Crystal & Functional & Remark & Lattice constant a [Å] & Lattice constant b [Å] & Lattice constant c [Å] & expt. \\
\hline
empressite (AgTe) & BLYP & it relaxed far from the starting structure & 24.118 & 9.082 & 5.011 & a = 20.1, b = 8.882, c = 4.614 Å (diffraction, on the paper's own axes) \\